At the LDA level, cubic aluminum [Im3̄m, #229] shows an atomic volume of 16.2 Å³ per atom. As measured, Al (Fm-3m) has a volume of 16.41 Å³/atom (diffraction).
At the r2SCAN+D3(BJ) level, rhombohedral antimony telluride [R3̄m, #166] (under biaxial strain of -1% in the (0001) plane) shows an atomic volume of 32.4 Å³ per atom. Experimentally, unstrained Sb2Te3 (R-3m) has a volume of 31.97 Å³/atom (302 K, diffraction).
According to GFN1-xTB (tight binding), hexagonal Ge₃Si [P6̄m2, #187] (+2% [0001] uniaxial strain) has an atomic volume of 24.0 Å³ per atom.
According to r²SCAN, tetragonal ScIn₂AlN₄ [P4̄2m, #111] has an atomic volume of 13.8 Å³ per atom.